According to LAK, xenotime YPO4 [I4_1/amd] has a cell volume per atom of 12.1 A^3/atom. In experiments on it, the volume is 11.87 Å³/atom (diffraction).

At the SCAN level, fluorite CdF2 shows a bulk modulus B of 114 GPa. In the lab, CdF2 (Fm-3m) shows a bulk modulus of 106 GPa.

According to SCAN, CuSiO3·H2O [R-3] has a rigidity modulus μ of the isotropic aggregate of 44.9 GPa, an aggregate Young's modulus of 117 GPa, an isotropic Poisson ratio ν of 0.307, an elastic modulus C11 of 161 GPa, an elastic modulus C12 of 74.7 GPa and an elastic modulus C13 of 64.2 GPa.

According to revPBE+D3, Tl2Cu2SnS4 [Ibam] (remark: D3 may have made this false) has an E_f of -0.32 eV per atom.

At the r2SCAN meta-GGA level, L12 ScAl3 [Pm-3m] shows a cell volume per atom of 17.1 A^3/atom.

At the HSEsol level, pyrite-type PtSb2 shows a rigidity modulus μ of the isotropic aggregate of 78.8 GPa, an aggregate Young's modulus of 198 GPa, an isotropic Poisson ratio ν of 0.255, an elastic modulus C11 of 278 GPa, an elastic modulus C12 of 63.2 GPa and an elastic modulus C13 of 63.2 GPa. Measurements on it find a C11 of 260 GPa (pyrite, single crystal, 298 K, ultrasonic pulse-echo) and a C12 of 68 GPa (pyrite, single crystal, 298 K, ultrasonic pulse-echo).

At the HSE06 hybrid DFT level, CdI2-type TiTe2 (geometry optimized at the r²SCAN+rVV10 level) shows a theoretical electronic band gap of 0.00 eV. Experimentally, it has a band gap of 0 eV (metallic, no gap).

According to DD-RSH-CAM with spin-orbit coupling, Cs2In2(Te4O10)(TeO3)2 [P-1] (structure from r2SCAN relaxation) has a theoretical electronic band gap of 5.79 eV.

At the r²SCANh level, orpiment (As2S3) [P2_1/c] shows a cell volume per atom of 25.8 A^3/atom. When it is measured, the volume is 23.14 Å³/atom (diffraction).

According to HSE06+D3, rutile-type FeF2 (remark: D3 may have made this false) has a cell volume per atom of 12.1 A^3/atom. In experiments on it, the volume is 12.17 Å³/atom (diffraction).

At the HSE06 hybrid DFT level, KSi2P3 [C2/c] shows a theoretical electronic band gap of 1.72 eV.

According to rVV10, terbium iron garnet (Tb3Fe5O12) has a bulk modulus B of 153 GPa.

According to SCAN, SrO2 [I4/mmm] has a cell volume per atom of 13.8 A^3/atom. As measured, it has a volume of 13.76 Å³/atom (diffraction).

According to AM05, L12 Pd3Sn has an a of 3.968 Å. In the lab, it shows a = 3.978 Å (ordered Cu3Au type).

At the RPBE level, Zr2SnC MAX phase shows a cell volume per atom of 18.5 A^3/atom.

At the HSE06+D3 level, schreibersite (Fe3P) shows an E_f of -0.29 eV per atom. When it is measured, the formation enthalpy is -39 kcal/mol, or -0.423 eV/atom (298 K).

At the PBE+D3 level, forsterite (Mg2SiO4) [Pnma] shows an elastic modulus C33 of 316 GPa, an elastic modulus C44 of 78.3 GPa and an elastic modulus C66 of 66.0 GPa.

At the HSE06 hybrid DFT level, Cd4As2I3 [Pa-3] shows a theoretical minimum direct band gap of 2.06 eV.

According to AM05, La3CuO2S3 [Pnma] has a cell volume per atom of 18.6 A^3/atom. Experimentally, it has a volume of 19.20 Å³/atom (diffraction).

At the PBE+D3 level, C15 TaV2 [Fd-3m] shows a spin moment at the Ta site of 0.00 Bohr magnetons and a spin moment at the V site of 0.00 Bohr magnetons.

According to GGA-PBEsol, trigonal SrGe2 has an E_f of -0.54 eV per atom.

According to BEEF-vdW, defect chalcopyrite HgIn2Te4 has a cell volume per atom of 38.2 A^3/atom. As measured, HgIn2Te4 (I-4) has a volume of 33.81 Å³/atom (diffraction).

At the r²SCAN+rVV10 level, K2Mg(CO3)2 [R-3m] shows an elastic modulus C33 of 69.6 GPa, an elastic modulus C44 of 7.7 GPa and an elastic modulus C66 of 66.0 GPa.

According to r²SCAN0, thiospinel MnCr2S4 has a theoretical electronic band gap of 2.89 eV.